Simulation summary

When Ca2CoTe3O9 (P-1, #2) is calculated with PBE+U, the net magnetic moment is 0.00 μB per atom.
When spinel ZnCr2O4 (ε_biax = -1.2% in the (001) plane) is calculated with optB86b-vdW+U (remark: not the ground state), the net magnetic moment is 0.86 μB per atom.
We ran SCAN on NbV3O8 (C2/m, #12) and found that its net magnetic moment is 0.33 μB per atom.
When Ca2TiMnO6 (P4/mmm, #123) is calculated with PBE (remark: not the ground state), the net magnetic moment is 0.30 μB per atom.
When NaMnZrO4 (Imma, #74) is calculated with r2SCAN, the net magnetic moment is 0.00 μB per atom.
We ran optB88-vdW on Heusler MnNi2Ge (Fm-3m, #225) (uniaxial strain ε = -3% along [001]) and found that its net magnetic moment is 0.92 μB per atom.
We ran optB88-vdW on IrCo (R-3m, #166) (uniaxial strain ε = +2.4% along [0001]) and found that its net magnetic moment is 0.00 μB per atom.
When CsCl-type NiMn is calculated with PBEsol, the net magnetic moment is 2.15 μB per atom.
When VSnS2Se2 (P3m1, #156) (under biaxial strain of +1.6% in the (0001) plane, other dimensions fixed) is calculated with r²SCAN+rVV10, the net magnetic moment is 0.17 μB per atom.
When WVS2Te2 (P-6m2, #187) (at the lattice parameters of WMoS2Te2) is calculated with PBE+D3(BJ), the net magnetic moment is 0.16 μB per atom.
When Ni3Fe (C2/m, #12) is calculated with r2SCAN, the net magnetic moment is 1.25 μB per atom. Experiment gives Fe0.25Ni0.75 (Pm-3m) a saturation moment per atom of 1.22 μB (single crystal, 300 K, atomically ordered, volume magnetization).
When ZrCrFe (Amm2, #38) is calculated with PBE, the net magnetic moment is 0.34 μB per atom.
When rhombohedral CrBr3 (uniaxial strain ε = -1.5% along [1-100]) is calculated with rev-vdW-DF2, the net magnetic moment is 0.75 μB per atom. Experimentally, unstrained CrBr3 (layered rhombohedral, R-3) has a saturation moment per atom of 0.75 μB (magnetization).
We ran PBE on BaMnAu2 (P4/mmm) (+1% biaxial strain in the (110) plane) and found that its net magnetic moment is 1.05 μB per atom.
When MnSn2 (I4/mcm, #140) is calculated with r2SCAN, the net magnetic moment is 1.13 μB per atom.
We ran AM05 on HfZrMo2O8 (C222, #21) and found that its net magnetic moment is 0.29 μB per atom.
When Mn6AlBSb (P-6, #174) (spins antiparallel between neighbouring (0001) planes) is calculated with SCAN, the net magnetic moment is 0.39 μB per atom.
When Mo3VS7Se (P3m1) is calculated with HSE06, the net magnetic moment is 0.09 μB per atom.
When Ti2NbVO8 (Cmm2, #35) (uniaxial [010] strain of +3.6%, laterally clamped) is calculated with PBE, the net magnetic moment is 0.17 μB per atom.
We ran PBE on CoPdCuIn (F-43m, #216) (P = 4 GPa) and found that its net magnetic moment is 0.37 μB per atom.
When L12 Ni3Mn (Pm-3m) is calculated with PW91, the net magnetic moment is 1.12 μB per atom. Experiment gives it a saturation moment per atom of 1.02 μB (Cu3Au type (L1_2)).
When LuEu2Rh3Si8 (Immm, #71) is calculated with PBE+U, the net magnetic moment is 1.00 μB per atom.
When PdCo3 (P-6m2, #187) is calculated with rSCAN, the net magnetic moment is 1.49 μB per atom.
When B2 FeCo (Pm-3m) is calculated with PBEsol, the net magnetic moment is 2.24 μB per atom. In the lab, FeCo (Pm-3m) shows a saturation moment per atom of 2.5 μB (0 K).